DFT results

GaB$_{3}$N$_{2}$P$_{2}$ in #6 / HSE06 (remark: doubtful: it includes the strain energy of another functional's geometry) / formation energy: -0.21 eV per atom
NbO in Pm-3m, -1.5% uniaxial strain along [111] / PBEsol / theoretical band gap: 0.00 eV [lab value: unstrained NbO (Pm-3m): band gap = 0 eV (a metal, no gap)]
C7H6N2 in P21 / r2SCAN+D3(BJ) (remark: doubtful) / hole mass (harmonic mean over directions): 6.902 m_e
COSe in #160 / DD-PBE0 / theoretical band gap: 7.30 eV